orthorhombic EuF3: calculated and measured properties

Volume. Calculations give 12.58 Å³/atom with HSE06+D3, 12.82 Å³/atom with optB86b-vdW, 12.83 Å³/atom with PBE0, 12.65 Å³/atom with r²SCAN+D4, 13.67 Å³/atom with PET-OMat (a learned potential that was trained on PBE), at its own relaxed structure and not DFT's, 12.72 Å³/atom with PET-OMATPES (a learned potential that was trained on r²SCAN), at its own relaxed structure and not DFT's, 13.17 Å³/atom with B3LYP, 13.21 Å³/atom with MACE-MPA-0 (a learned potential that was trained on PBE), at its own relaxed structure and not DFT's, 13.21 Å³/atom with GGA-PBE, 12.84 Å³/atom with HSE, 12.72 Å³/atom with r²SCAN, 12.55 Å³/atom with GGA-PBEsol, 12.02 Å³/atom with LDA and 12.86 Å³/atom with rev-vdW-DF2. In the lab it is 12.74 Å³/atom (diffraction).

Formation energy. Calculations give -3.869 eV/atom with rVV10, -3.947 eV/atom with LDA, -3.886 eV/atom with PBE0, -3.997 eV/atom with PET-OMATPES (a learned potential that was trained on r²SCAN), at its own relaxed structure and not DFT's, -4.161 eV/atom with r²SCAN0, -3.992 eV/atom with r²SCAN, -4.029 eV/atom with r²SCAN+D3, -3.614 eV/atom with GGA-PBE, -3.656 eV/atom with BEEF-vdW, -3.802 eV/atom with optB86b-vdW, -3.937 eV/atom with HSEsol, -3.677 eV/atom with GGA-PBEsol, -3.865 eV/atom with HSE and -3.733 eV/atom with vdW-DF-cx. Experiment gives -1612 kJ/mol, or -4.177 eV/atom (formation enthalpy), -1584 kJ/mol, or -4.104 eV/atom (formation enthalpy), -1620 kJ/mol, or -4.198 eV/atom (formation enthalpy, orthorhombic) and -1571 kJ/mol, or -4.071 eV/atom (formation enthalpy, 298 K).

Debye temperature. Calculations give 397 K with r²SCAN. Measurements give 283 K (from temperature dependence of Mössbauer spectral area, 10 to 295 K, 151Eu Mössbauer spectroscopy).

Density. Calculations give 6.82 g/cm³ with r²SCAN and 6.913 g/cm³ with GGA-PBEsol. Measurements give 6.78 g/cm³ (293 K) and 6.793 g/cm³ (orthorhombic YF3 type, X-ray density, X-ray diffraction).